DFT results

Task: estimate the DFT-PBEsol result for chalcopyrite ZnGeAs₂ (I4̄2d, No. 122).
Answer: cell volume per atom 22.4 A^3/atom
Experiment gives it a volume of 22.40 Å³/atom (diffraction).

Q: What does DFT-PBEsol give for the (11-20) surface of GaAl2As3 (P3m1) (6.0 Å film)?
A: The specific surface energy is 0.81 J/m^2.

Task: estimate the PET-OMat-S (machine-learned potential) result for In4GaP2As3 (R3m).
Answer: elastic stiffness coefficient c44 25.80 GPa, Poisson's ratio from the Hill-averaged bulk and shear moduli 0.273, empirical-model Hv 4.310 GPa, longitudinal acoustic velocity (polycrystalline average) 4.284 km s⁻¹, transverse acoustic velocity vT in polycrystalline form 2.396 km s⁻¹ and θD from elastic constants 263.9 K

Q: What does DFT (r2SCAN) give for Sn₂VSc (Pmn2₁, No. 31)?
A: The electronic DOS in a window of about ±0.2 eV centered on the Fermi energy is 0.409 states/eV per atom, the DOS spin polarization near EF is -35.59 % and the maximum local spin moment is 1.796 Bohr magnetons.

Q: What does PBE+D3(BJ) give for Br replacing Se (BrSe) in Mo₂W₂S₇Se (P3m1, No. 156) (1 in 4)?
A: The lattice parameter along the a axis is 3.164 Å, the lattice parameter c is 24.41 Å, the average distance from the impurity site to the 3 nearest atoms is 2.622 Å and the volume change per atom is 0.018 %.

Q: What does DFT-PBE give for the (11-20) surface of Ga3Al2Sb5 (R3m) (4.4 Å film)?
A: The average nearest-neighbor distance is 2.645 Å, the film thickness (nucleus to nucleus) is 2.805 Å and the smallest interatomic separation is 2.642 Å.

Q: What does DFT (LDA) give for BN (P6̄m2, No. 187)?
A: The calculated E_gap is 4.16 eV.
In experiments on it, the optical gap is 6.04 eV (deep-UV cryogenic micro-photoluminescence of the exciton).

Q: What does DFT-PBE give for Bi replacing Zn (BiZn) (6-fold site) in Sn₃Zn₂O₈ (P6₃mc, No. 186) (1 in 4)?
A: The calculated max. energy gap near EF is 1.401 eV and the calculated energy gap between occupied and unoccupied states is 0.000 eV.

Task: estimate the DFT-PBE result for W substituting for Ta (site 3 of 3) in Ta5VC6 (P-3m1) (20% W).
Answer: lattice parameter along the a axis 3.127 Å, lattice parameter c 15.21 Å, average distance from the impurity site to the 6 nearest atoms 2.198 Å and volume change per atom -1.143 %

Q: What does DFT (r2SCAN) give for NbMoC2 (P-3m1)?
A: The electronic DOS in a window of about ±0.4 eV centered on the Fermi energy is 0.599 states/eV per atom.

Task: estimate the PBE+D3(BJ) result for a 2D sheet of PtHfS₄ (P2/m, No. 10) (3 layers) (remark: doubtful: the cells may differ in a second way, such as a distortion that only some of them made, so their differences needn't come from the stated change).
Answer: cleavage energy Ecl 0.35 J/m^2

Task: estimate the DFT-PBEsol result for Ni₂CoFe (P4mm, No. 99).
Answer: electronic DOS in a window of about ±0.4 eV centered on the Fermi energy 1.112 states/eV per atom, DOS spin polarization near EF -49.86 % and maximum local spin moment 2.484 Bohr magnetons

Q: What does DFT-PBEsol give for a neutral Lu monovacancy (VLu) in spinel CdLu₂Se₄ (28-atom cell, from the pure elements) (remark: doubtful)?
A: The defect formation enthalpy ΔHf is 7.89 eV.

Task: estimate the r2SCAN+D3(BJ)-ATM result for the (001) surface of Li2TiF6 (P42/mnm) (9.1 Å film).
Answer: specific surface energy 0.40 J/m^2

Task: estimate the RPBE result for PtRbCsCl₆ (F4̄3m, No. 216).
Answer: transverse acoustic velocity vT in polycrystalline form 1.288 km s⁻¹ and θD from elastic constants 134.6 K

Task: estimate the DFT-PBEsol result for a (001) slab of NaCl-type BiLu (15.3 Å film).
Answer: calculated E_gap 0.00 eV
In experiments on bulk BiLu (Fm-3m), the band gap is 0 eV (metallic, no gap).

Q: What does PBE0@PBE give for a 2D sheet of ordered GeTe₀.₅S₀.₅?
A: The E_vac − E_VBM is 4.86 eV.

Task: estimate the DFT-PBEsol result for a neutral C vacancy in Hf4CN3 (Cmmm) (32-atom cell).
Answer: avg. 1NN radial relaxation around the defect (+ outward, − inward) 0.053 Å and greatest distance moved by any host atom 0.057 Å

Q: What does DFT (r2SCAN) give for the (11-20) surface of HfVN2 (P-6m2) (8.9 Å film) (remark: doubtful)?
A: The workfunction is 2.66 eV.

Q: What does hybrid DFT (HSE06) give for a (110)-oriented film of HgNa₂O₂ (about 7 Å thick)?
A: The calculated E_gap is 3.39 eV.

Q: What does DFT-PBEsol give for In replacing Co (InCo) in Cr₂CoO₄ (I4₁/amd, No. 141) (1 in 4) (remark: doubtful: the moment doesn't fit the electron count, so bands are partly filled on this k-mesh)?
A: The total spin magnetic moment of the cell is 15.9 Bohr magnetons and the maximum local spin moment is 2.804 Bohr magnetons.

Q: What does DFT (LDA) give for Cs2CdHgCl6 (Fm-3m)?
A: The cell volume per atom is 27.3 A^3/atom.

Q: What does DFT-PBE give for TiSiC2 (P63mc)?
A: The directionally averaged hole effective mass (harmonic mean) is 0.647 mₑ.

Q: What does DFT-PBE give for the (11-20) surface of wurtzite AlAs (P63mc) (4.0 Å film)?
A: The electron affinity is 3.68 eV.
Experiment gives AlAs (F-43m) an electron affinity of 3.5 eV (300 K).

Task: estimate the r2SCAN0 result for CsRb3Ga4S8 (C2).
Answer: calculated E_gap 5.21 eV

Task: estimate the DFT-PBEsol result for Ga replacing Zn (GaZn) in gahnite (Al₂ZnO₄) (25% Ga) (remark: doubtful).
Answer: total spin magnetic moment of the cell 0.208 Bohr magnetons and maximum local spin moment 0.027 Bohr magnetons

Task: estimate the optB86b-vdW result for a sheet of CoI2.
Answer: electronic DOS in a window of about ±0.4 eV centered on the Fermi energy 1.177 states/eV per atom, DOS spin polarization near EF -41.56 % and maximum local spin moment 2.225 Bohr magnetons

Q: What does rev-vdW-DF2 give for a neutral Cl monovacancy (VCl) (next to 2 Ni) in SnNiO₂Cl₂ (Pmm2, No. 25) (24-atom cell, from the pure elements)?
A: The defect formation enthalpy ΔHf is 2.10 eV.

Task: estimate the PBE+D3 result for a 2D sheet of ordered InTe₀.₅S₀.₅.
Answer: electron affinity 3.57 eV

Q: What does DFT-PBEsol give for a 2D sheet of Si₃H (with Br for the outermost H)?
A: The E_vac − E_VBM is 5.27 eV.

Task: estimate the PBE+D3(BJ) result for WCu₂S₂Se₂ (Cmm2, No. 35) (remark: without LO-TO splitting).
Answer: maximum zone-center phonon frequency (no LO-TO splitting) 437 cm⁻¹

Task: estimate the DFT-PBEsol result for a (111) slab of Al₃Cu (Pm3̄m, No. 221) (6.7 Å film).
Answer: specific surface energy 0.90 J/m^2